First-principles data

* ordered InTe0.5Se0.25S0.25 (Cm): PET-MAD-S 1.6+D3(BJ) (machine-learned potential) cell volume per atom 31 Å3/atom
* zinc-blende ScN (F-43m): DFT (PBEsol) cell volume per atom 14 Å3/atom [expt.: ScN (Fm-3m): volume 11.39 Å³/atom (diffraction)]
* AlPO4 (P21): DFT (PBE) cell volume per atom 16 Å3/atom [expt.: AlPO4 (P3221): volume 12.88 Å³/atom (298 K, diffraction)]
* MgTe (Fm-3m): DFT (PBEsol) cell volume per atom 26 Å3/atom [expt.: MgTe (P63mc): volume 32.42 Å³/atom (diffraction)]
* PdAu (P4/nmm): SevenNet-l3i5 (machine-learned potential) cell volume per atom 17 Å3/atom
* In6SbAs4P (Cm): r2SCAN meta-GGA cell volume per atom 29 Å3/atom
* Ni (nickel) (Fm-3m): DFT (PBE) cell volume per atom 11 Å3/atom [expt.: volume 10.94 Å³/atom (293 K, diffraction)]
* B20 cobalt monosilicide: PET-OMat-S (machine-learned potential) cell volume per atom 11 Å3/atom
* ordered AlAs0.75P0.25 (P-43m): DFT-LDA cell volume per atom 22 Å3/atom
* S (sulphur) (P4/mmm): PET-OMat-S (machine-learned potential) cell volume per atom 17 Å3/atom [expt.: S (Fddd): volume 25.76 Å³/atom (298 K, diffraction)]
* Cd12S9Te2Se (P31m): Stillinger-Weber (force field) cell volume per atom 26 Å3/atom
* Mg3In2SiO8 (Cm): SevenNet-0 (machine-learned potential) cell volume per atom 12 Å3/atom
* Si2CGe (Pmn21): MACE-MPA-0 (machine-learned potential) cell volume per atom 15 Å3/atom
* Zn4SeS3 (P-43m): DFT (PBEsol) cell volume per atom 21 Å3/atom
* Al6P2Sb3As (Cm): PET-OMAD-S (machine-learned potential) cell volume per atom 25 Å3/atom
* FeCoB2 (I-4m2): DFT (PBEsol) cell volume per atom 8 Å3/atom
* InAl2As3 (Imm2): DFT (PBE) cell volume per atom 25 Å3/atom
* α-cristobalite GeO2 (P41212): PBE+D3(BJ) cell volume per atom 14 Å3/atom [expt.: GeO2 (P42/mnm): volume 9.23 Å³/atom (diffraction)]
* In4TeSSe2 (Cm): PET-MAD-S 1.6+D3(BJ) (machine-learned potential) cell volume per atom 30 Å3/atom
* SbNbN2Cl2 (R3m): PBE+D3(BJ) cell volume per atom 17 Å3/atom
* CsCNS (Pnma): PET-OMat-S (machine-learned potential) cell volume per atom 28 Å3/atom [expt.: volume 26.31 Å³/atom (diffraction)]
* B4PN3 (P-43m): GFN1-xTB (tight binding) cell volume per atom 7 Å3/atom
* WRu3 (P63/mmc): DFT (PBEsol) cell volume per atom 14 Å3/atom
* RuCoPt3Al5 (Amm2): DFT (PBE) cell volume per atom 14 Å3/atom
* ordered Hf0.5Ti0.5Sn0.5Si0.5O4 (I-4m2): PBE+U+D3(BJ)-ATM cell volume per atom 12 Å3/atom
* CdCl2 (cadmium(II) chloride) (R-3m): PET-OMat-S+D3(BJ) (machine-learned potential) cell volume per atom 25 Å3/atom [expt.: volume 24.94 Å³/atom (diffraction)]
* N-phase sodium niobium oxide: PET-OMat-S (machine-learned potential) cell volume per atom 13 Å3/atom [expt.: volume 11.93 Å³/atom (84 K, diffraction)]
* CoPd (Pmmn): DFT (PBEsol) cell volume per atom 13 Å3/atom
* Al5P3N2 (R3m): PET-MAD-S 1.6 (machine-learned potential) cell volume per atom 16 Å3/atom
* MgCdO2 (P4/mmm): DFT (PBEsol) cell volume per atom 12 Å3/atom
* NaAg3I4 (P-43m): RPBE cell volume per atom 42 Å3/atom
* LuRu2Si2 (I4/mmm): DFT (PBE) cell volume per atom 16 Å3/atom [expt.: volume 16.06 Å³/atom (diffraction)]